Calculated properties

Heusler LiAg<sub>2</sub>In (Fm-3m) by r2SCAN meta-GGA → volume per atom 18 Å³/atom; vs measured: volume 17.72 Å³/atom (diffraction)
CsSnI<sub>2</sub>Br perovskite (P4/mmm), uniaxial [100] strain of -1.5% by DFT (PBEsol) → volume per atom 43 Å³/atom
As1 In3 Sb2 (Imm2) by r2SCAN meta-GGA → volume per atom 33 Å³/atom
Ge1 Si5 W3 (Cm), (001)-plane biaxial strain: +2.4% by PET-OMAD-S (machine-learned potential) → volume per atom 14 Å³/atom
CuSe (copper monoselenide) (P4/nmm) by rev-vdW-DF2 → volume per atom 19 Å³/atom; vs measured: CuSe (P63/mmc): volume 19.31 Å³/atom (diffraction)
Ag (elemental silver) (Im-3m) by AM05 → volume per atom 17 Å³/atom; vs measured: Ag (Fm-3m): volume 16.87 Å³/atom (diffraction)
Se1 Te1 Zn2 (P3m1), (10-10)-plane biaxial strain: +2% by DFT (PBE) → volume per atom 27 Å³/atom
Cd4 O4 Sb1 Y1 (P4/mmm), under 5 GPa pressure by PET-OMAD-S (machine-learned potential) → volume per atom 17 Å³/atom
Mo1 S3 Se1 W1 (P3m1) by PET-OMat-S+D3(BJ) (machine-learned potential) → volume per atom 18 Å³/atom
Ba2 Cl4 I2 Mg1 (I4/mmm), under 2 GPa pressure by PET-MAD-S 1.6 (machine-learned potential) → volume per atom 35 Å³/atom
Mo<sub>2</sub>C (dimolybdenum carbide) (Fd-3m) by SevenNet-0 (machine-learned potential) → volume per atom 13 Å³/atom
delta-molybdenum mononitride (P6<sub>3</sub>mc) by PET-OMat-S (machine-learned potential) → volume per atom 10 Å³/atom; vs measured: volume 10.01 Å³/atom (diffraction)
Na4 O5 Te1 (P-1), under 8 GPa pressure by DFT (PBE) → volume per atom 11 Å³/atom; vs measured: Na4 O5 Te1 (P-1) at ambient pressure: volume 11.88 Å³/atom (diffraction)
hexagonal diamond silicon, uniaxial [0001] strain of +1.6% by modified Tersoff (force field) → volume per atom 20 Å³/atom; vs measured: unstrained Si (Fd-3m): volume 20.02 Å³/atom (diffraction)
Ge3 Si1 Sn2 (P3m1) by PET-MAD-S 1.6 (machine-learned potential) → volume per atom 26 Å³/atom
Co4 Hf1 Si4 Zr1 (Cmmm) by SevenNet-0 (machine-learned potential) → volume per atom 13 Å³/atom
C2 Ge2 Si3 Sn1 (Pmm2), (001)-plane biaxial strain: +3% by MACE-MPA-0 (machine-learned potential) (remark: doubtful: it relaxed to a cell whose proportions differ from the given one's by over 8%) → volume per atom 17 Å³/atom
Al3 Ga1 N4 (P3m1) by r2SCAN meta-GGA → volume per atom 11 Å³/atom
YGaSc2Al2N6 (C2), at 2 GPa by PET-MAD-S 1.6 (machine-learned potential) → volume per atom 11 Å³/atom
Hf2 O8 Si1 Sn1 (I-4m2), (001)-plane biaxial strain: +3% by DFT (PBEsol) → volume per atom 12 Å³/atom
Rh1 Ru5 (P-3m1) by PET-OMat-S (machine-learned potential) → volume per atom 14 Å³/atom
Br1 Cd1 Cs1 I2 (Pmm2) by DFT (PBEsol) → volume per atom 38 Å³/atom
B1 Ga1 P2 (P-3m1) by r2SCAN meta-GGA → volume per atom 14 Å³/atom
rock-salt ZrN (Fm-3m), +1.5% uniaxial strain along [001] by rev-vdW-DF2 → volume per atom 12 Å³/atom; vs measured: unstrained ZrN (Fm-3m): volume 11.99 Å³/atom (diffraction)